Simulation summary

Ag2SeO4 (space group #70)
functional: r²SCAN
mean atomic volume: 14.7 Å^3/atom
expt.: volume 14.60 Å³/atom (diffraction)

FeCoP (space group #62)
functional: r²SCAN
mean atomic volume: 10.8 Å^3/atom

Ag2TeO4 (space group C2/c)
functional: HSE
calculated direct gap E_g^dir: 1.25 eV

Ag4TeSe2 (space group P1)
functional: HSE
calculated direct gap E_g^dir: 0.90 eV

SmPO4 (space group #14)
functional: r²SCAN
elongation of the Wulff polyhedron: 1.7
equilibrium crystal shape (ECS) flatness: 1
surface area fraction of the dominant form on the equilibrium crystal shape: 49 %
area-averaged γ of the equilibrium crystal shape (ECS): 0.79 J/m²
formation energy ΔE_f for a 5 nm crystallite: -3.190 eV/atom
degree of sphericity of the equilibrium crystal habit: 0.859

YPt2Si (space group Pnma), (110) surface
functional: r²SCAN
workfunction: 4.09 eV

TiMoN2 (10-11) surface (space group #194)
functional: r²SCAN
workfunction: 2.90 eV

Ni16GaSn15O48 (space group #146)
functional: r2SCAN+U
remark: the magnetic order is undecided
maximum on-site magnetic moment: 1.71 μB
magnetization: 0.41 T
Fermi-level spin polarization magnitude: 100 %
energy of the lowest non-ferromagnetic order relative to the ferromagnetic state: 0.0 meV per magnetic atom